Simulation summary

Compound	Symmetry	System	measured	Theory	Volume [Å³ per atom]
Al<sub>3</sub>AsP<sub>2</sub>	P3m1	-	-	MACE-MPA-0 (machine-learned potential)	21.5
GeN<sub>4</sub>Si<sub>2</sub>	R3m	-	-	GFN1-xTB (tight binding)	9.4
Fe<sub>2</sub>MnPt	Pmm2	-3% uniaxial strain along [010]	-	PBE	13.4
SeTe<sub>5</sub>Zn<sub>6</sub>	P3m1	-	-	Stillinger-Weber (force field)	27.4
CoMoNbRu	Pmmm	+0.5% biaxial strain in the (100) plane	-	PET-OMat-S (machine-learned potential)	14.6
AsGa<sub>4</sub>P<sub>3</sub>	Amm2	-	-	PBE	21.7
Hf<sub>3</sub>O<sub>8</sub>Sn	Amm2	-	-	r2SCAN	11.2
C<sub>5</sub>Nb<sub>4</sub>Ta	R-3m	-	-	PBE	11.3
Au2Bi	Fd-3m	-	volume 20.87 Å³/atom (diffraction)	PBE	22.0
GeSi<sub>3</sub>Sn<sub>2</sub>	Imm2	+2% uniaxial strain along [010]	-	PET-OMat-S (machine-learned potential)	26.0
O<sub>2</sub>PbTeTi	I4mm	-	-	PET-OMAD-S (machine-learned potential)	17.1
scandium aluminate	R3	R3 order with 50% unlike pairs	ScAlO3 (Pnma): volume 9.30 Å³/atom (293 K, diffraction)	SevenNet-0 (machine-learned potential)	10.3
MnP-type nickel monosilicide	-	-1.2% biaxial strain in the (001) plane	unstrained NiSi (Pnma): volume 12.10 Å³/atom (diffraction)	PBEsol	11.7
AlCrFeSb	P2<sub>1</sub>	-	-	PET-OMat-S (machine-learned potential)	15.1
potassium cobalt fluoride	P4/mmm	-2% uniaxial strain along [100]	unstrained KCoF3 (Pm-3m): volume 13.49 Å³/atom (diffraction)	AM05	13.3
lanthanum scandate	P3m1	at 1.5 GPa	LaScO3 (Pnma) at ambient pressure: volume 13.31 Å³/atom (diffraction)	PBEsol	13.4